rev-vdW-DF2 gives AsO4P (space group No. 62) (-3% biaxial strain in the (100) plane) a calculated smallest direct gap of 4.787 eV.

PBE predicts that AlGaIn2O6 (space group No. 8) has a calculated smallest direct gap of 1.663 eV.

HSE06@PBE gives a two-dimensional structure of Hg2MoO4 a calculated smallest direct gap of 3.764 eV.

Experiment gives unstrained HfO2 (monoclinic, P21/c) a smallest direct gap of 5.61 eV (powder, 300 K, diffuse reflectance). LDA predicts that anatase HfO2 (-3% biaxial strain in the (001) plane, other dimensions held) has a calculated smallest direct gap of 4.770 eV.

PBEsol0 gives Al3PAs2 (space group Imm2) (+2% uniaxial strain along [100]) a calculated smallest direct gap of 3.057 eV.

In experiments on unstrained GaAs (cubic, F-43m), the band gap is 1.4 eV (298 K). GW (G0W0 from PBE) gives zinc-blende GaAs (space group F-43m) (+2.25% shear strain between [110] and [001]) a calculated smallest direct gap of 1.095 eV.

HSE06 gives a two-dimensional structure of AlN a calculated smallest direct gap of 4.824 eV.

HSE06 predicts that AlAs5In4 (space group No. 119) has a calculated smallest direct gap of 0.860 eV.

r²SCANh predicts that TaVO5 (space group P21/m) (at 5 GPa) has a calculated smallest direct gap of 2.849 eV.

LAK predicts that Ge5Si3 (space group No. 156) has a calculated smallest direct gap of 1.018 eV.

When Al0.5Ga1.5O3 (alloy, monoclinic beta, C2/m) is measured, the band gap is 5.15 eV (film, XPS energy loss onset). HSE06@PBE predicts that AlGa3O6 (space group No. 8) has a calculated smallest direct gap of 4.649 eV.

HSE06@PBE gives Al2BiLaO6 (space group No. 155) a calculated smallest direct gap of 4.055 eV.